Simulation summary

Formula & Space group & System & experiment & Theory & Remark & Theoretical band-gap energy [eV] \\
\hline
hexagonal chromium disilicide & - & +1.2% uniaxial strain along [0001] & unstrained CrSi2 (C40 hexagonal, P6222): band gap = 0.35 eV (indirect) & optB88-vdW & - & 0.45 \\
Sr2TaSnO6 & P4/mmm & at 2.5 GPa & - & DFT-LDA & - & 0.00 \\
CsKCl₂ & R-3m, No. 166 & at 6 GPa & - & HSE06@PBE & - & 6.53 \\
carobbiite (potassium fluoride) & - & - & band gap = 10.9 eV & HSE06@PBE & - & 8.42 \\
tantalum pentoxide (Ta₂O₅) & Cmmm, No. 65 & +0.75% uniaxial strain along [010] & Ta2O5 (phase not stated): band gap = 4.0 eV (n-type) & PBE0@PBE & - & 4.67 \\
Ag₂InSn & P3m1, No. 156 & -0.8% biaxial strain in the (0001) plane & - & DFT (PBEsol) & - & 0.00 \\
MgZrSb2 & R-3m & - & - & DFT (PBEsol) & - & 0.00 \\
In₂TeSe & P-6m2, No. 187 & - & - & hybrid DFT (HSE06) & - & 0.70 \\
Cs₂PbSnI₆ & P4/mmm, No. 123 & - & Cs2PbSnI6 (alloy, Pnma): band gap = 1.35 eV (film, optical absorption onset) & HSE06@PBE & - & 1.33 \\
GeBi3SbTe7 & P3m1 & at 4 GPa & - & hybrid DFT (HSE06) & doubtful: the step to a band edge, which was taken from another method's bands, may not hold here & 0.39 \\
In₂GeSiO₇ & Cm, No. 8 & +2% biaxial strain in the (001) plane, other dimensions held & - & HSE06@PBE & - & 3.95 \\
2H-WSe2 & P63/mmc & - & band gap = 1.2 eV (n-type) & PBE+D3(BJ) & - & 0.85 \\